Calculated properties

Formula, Space group, System, Functional, Cell volume per atom [Å^3/atom], measured
Pt, Fm3̄m, "(001) biaxial strain, ε = -3%", GFN1-xTB (tight binding), 17.2, unstrained Pt (Fm-3m): volume 15.08 Å³/atom (diffraction)
rock-salt MgSe, Fm-3m, -, r2SCAN, 20.4, -
c-BP, -, uniaxial [111] strain of -2%, revPBE, 11.6, unstrained BP (F-43m): volume 11.68 Å³/atom (diffraction)
Sr₂GaTaO₆, I4/m, -, PBEsol, 12.2, "volume 12.27 Å³/atom (298 K, diffraction)"
CsCl-type IrAl, -, -, r2SCAN, 13.4, -
sphalerite-type CdTe, -, at 3 gigapascals, PBEsol, 32.1, CdTe (F-43m) at ambient pressure: volume 34.01 Å³/atom (diffraction)
K₄HgP₂, R3̄m, -, PBE, 36.4, volume 35.78 Å³/atom (diffraction)
TaSbS2, P-6m2, -, PBE, 21.1, -
Ti₂CS MAX phase, -, "(0001) biaxial strain, ε = -2%", PW91, 12.2, unstrained Ti2CS (P63/mmc): volume 12.49 Å³/atom (diffraction)
ZnSe, Fm3̄m, -, PBEsol, 18.3, ZnSe (F-43m): volume 22.55 Å³/atom (diffraction)
ordered Sc₀.₅Al₀.₅N, P4̄m2, -, LDA, 12.0, -
wurtzite ZnS, -, uniaxial [0001] strain of -3%, Stillinger-Weber (force field), 19.7, unstrained ZnS (P63mc): volume 19.81 Å³/atom (diffraction)
defect chalcopyrite HgAl₂Se₄, I4̄, -, PBE, 26.9, volume 24.99 Å³/atom (diffraction)
zinc blende GaP, F4̄3m, -, GFN1-xTB (tight binding), 22.5, volume 20.24 Å³/atom (diffraction)
α-LiAlO₂, R3̄m, at 1.5 gigapascals, PBE+D4, 8.0, "LiAlO2 (P41212) at ambient pressure: volume 10.43 Å³/atom (345 K, diffraction)"
D022 TiAl₃, I4/mmm, -, r2SCAN, 15.6, -
zinc blende InP, -, -, PBEsol, 25.4, volume 25.27 Å³/atom (diffraction)
Sc2InN3, I4/mmm, -0.75% biaxial strain in the (001) plane, PBEsol, 11.6, -
VCoSi, F-43m, -, PET-OMat-S (machine-learned potential), 13.3, "VCoSi (Pnma): volume 12.23 Å³/atom (293 K, diffraction)"
ZB GaAs, -, at 1 gigapascals, WC, 22.9, GaAs (F-43m) at ambient pressure: volume 22.59 Å³/atom (diffraction)
CsSnP, P4/nmm, -, r2SCAN, 41.7, -
BeTe, F-43m, +2% uniaxial strain along [111], PW91, 23.1, -
hexagonal La₂O₂S, P3̄m1, -, PET-OMAD-S (machine-learned potential), 19.6, volume 19.70 Å³/atom (diffraction)
In₂AlN₃, I4̄m2, -, rSCAN, 13.6, -